First-principles data

Calculations on trigonal Ba₃Ga₂WO₉ [P3̄m1, no. 164] with r²SCAN+D3(BJ) yield a volume of 12.8 Å³/atom.
Calculations on β-arsenic telluride ((0001) plane strained biaxially by -0.8%) with r²SCAN+rVV10 yield a volume of 28.1 Å³/atom. In experiments on unstrained As2Te3 (C2/m), the volume is 28.35 Å³/atom (300 K, diffraction).
With PET-OMat-S (machine-learned potential), we obtain for orthorhombic Ca₂VO₃ [Immm, no. 71] a volume of 12.9 Å³/atom.
Calculations on Ti2Ge [I4/mcm] with DFT (PBEsol) yield a resistivity from phonons at 300 K (in the basal plane) of 37.11 μΩ cm, a resistivity from phonons at 300 K (along c) of 17.36 μΩ cm, an electron-phonon coupling constant λ of 0.271 and an electrons' mean free path at 300 K of 6.982 nm.
Calculations on tetragonal CaPdCuP₂ [I4̄m2, no. 119] with DFT (LDA) yield a formation energy of -0.81 eV/atom.
With MS-PBEl, we obtain for Ca2CdZn2Te5 [I-4m2] a hole mass (harmonic mean over directions) of 0.500 m_e.
With hybrid DFT (HSE06), we obtain for rhombohedral ScGa₂Al₂N₅ [R3m, no. 160] ((0001) plane strained biaxially by -1%) a calculated smallest direct gap of 3.865 eV, an energy relative to the unstrained cell of 3.148 meV/atom and a mean in-plane stress, positive in tension of -4.433 GPa.
Calculations on CuHg2GaTe3S [Cm] with hybrid DFT (HSE06) yield a formation energy of -0.35 eV/atom.
Calculations on trigonal MgZn₅Se₄Te₂ [P31m, no. 157] with r²SCAN+D3(BJ) yield a formation energy of -0.82 eV/atom.
With hybrid DFT (HSE06), we obtain for cubic In₃GaP₄ [P4̄3m, no. 215] a calculated smallest direct gap of 1.578 eV. In experiments on In0.75Ga0.25P (P63mc), the band gap is 1.6 eV (nanostructure, 10 K, photoluminescence assigned to band-to-band emission).
Calculations on monoclinic CsKLi₂ZrSe₄ [P2, no. 3] (under uniaxial strain of -2% in the [100] direction) with DFT (r2SCAN) yield a volume of 30.7 Å³/atom.
Calculations on tetragonal LaMgAsO [P4/nmm, no. 129] with DFT (PBEsol) yield a lowest optical phonon at the zone centre (negative if imaginary) of 61.19 cm⁻¹.
Calculations on rhombohedral Rb₃TaSeTe₃ [R3m, no. 160] with DFT (LDA) yield a volume of 37.2 Å³/atom.
Calculations on tetragonal Au₂AgAl [P4/mmm, no. 123] with DFT (PBEsol) yield an elastic constant C33 of 151.8 GPa, an elastic constant C44 of 59.79 GPa, a Drude plasma energy (mean over directions) of 7.674 eV, a Drude plasma energy (in the basal plane) of 7.946 eV, a Drude plasma energy (along c) of 7.101 eV and a resistivity times mean free path, ρλ (mean over directions) of 10.33 10⁻¹⁶ Ω m².
Calculations on CuIn2AsS2 [I-4m2] with DFT (r2SCAN) (remark: doubtful) yield a mean lattice thermal conductivity at 300 K of 6.053 W/(m K), a lattice thermal conductivity along the c axis at 300 K of 4.705 W/(m K) and a mean lattice thermal conductivity at 300 K with a single isotope of each element of 6.065 W/(m K).
With optB86b-vdW, we obtain for tetragonal Fr₂AsOCl₄F [I4mm, no. 107] (remark: doubtful: it includes the strain energy of another functional's geometry) a formation energy of -1.58 eV/atom.
With DFT (r2SCAN), we obtain for hexagonal CdZnO₂ [P6₃/mmc, no. 194] (remark: without LO-TO splitting) a highest zone-center phonon frequency of 853 cm-1.
With MACE-MPA-0 (machine-learned potential), we obtain for tetragonal YPdZnGe₂ [I4̄m2, no. 119] an elastic constant C44 of 36.66 GPa, a Poisson's ratio (Hill average) of 0.332, a longitudinal speed of sound in a polycrystal of 4.451 km/s, a transverse speed of sound in a polycrystal of 2.232 km/s and an elastic Debye temperature of 282.8 K.
With PET-OMat-S (machine-learned potential), we obtain for trigonal MoTa₂W₃ [P3̄m1, no. 164] a shear modulus (Hill average) of 92.35 GPa, a Young's modulus (Hill average) of 247.0 GPa, an elastic constant C11 of 374.4 GPa, an elastic constant C12 of 190.7 GPa, an elastic constant C13 of 197.7 GPa and an elastic constant C33 of 360.7 GPa.
Calculations on cubic V₃Se [Pm3̄n, no. 223] with hybrid DFT (HSE06) yield a density of states within about 0.2 eV of the Fermi level of 0.476 states/eV per atom.
Calculations on hexagonal HfMoSe₂Te₂ [P6̄m2, no. 187] with BEEF-vdW yield a volume of 26.3 Å³/atom.
With DFT (LDA), we obtain for tetragonal BaAg₃In [I4mm, no. 107] a volume of 24.3 Å³/atom.
Calculations on tetragonal Nb₄Ni₄SiGe₃ [I4mm, no. 107] with MN15-L yield a density of states within about 0.4 eV of the Fermi level of 0.699 states/eV per atom.
With vdW-DF-cx, we obtain for HgGaBr [P3m1] (on the lattice of HgGaCl) a density of states within about 0.2 eV of the Fermi level of 0.074 states/eV per atom.
Calculations on orthorhombic W₅Ru₃ [Cmmm, no. 65] with WC yield a density of states within about 0.2 eV of the Fermi level of 0.604 states/eV per atom.
Calculations on tetragonal MnPt₈ [I4/mmm, no. 139] with vdW-DF-cx (remark: doubtful: it includes the strain energy of another functional's geometry) yield a formation energy of -0.15 eV/atom.
With DFT (PBEsol), we obtain for rock-salt sodium bromide (under uniaxial strain of +1% in the [110] direction) a volume of 26.0 Å³/atom. As measured, unstrained NaBr (Fm-3m) has a volume of 26.65 Å³/atom (305 K, diffraction).
Calculations on rhombohedral Ta₄Cr [R3̄m, no. 166] with DFT (PBEsol) yield a volume of 16.4 Å³/atom.
Calculations on Pd2AgZn [Fm-3m] (at 4 GPa) with PET-OMAD-S (machine-learned potential) (remark: without LO-TO splitting) yield a highest zone-center phonon frequency of 215 cm-1.
Calculations on monoclinic K₂PbI₄ [C2/m, no. 12] with DFT (PBEsol) yield a volume of 42.4 Å³/atom.
With HSEsol, we obtain for orthorhombic SbNbO₄ [Cmc2₁, no. 36] ((001) plane strained biaxially by -0.8%) a calculated smallest direct gap of 3.503 eV. When unstrained SbNbO4 (Pna21) is measured, the band gap is 3.12 eV (powder).
With DFT (PBEsol), we obtain for tetragonal Ni₂AuCu₃ [P4/mmm, no. 123] (remark: without LO-TO splitting) a highest zone-center phonon frequency of 265 cm-1.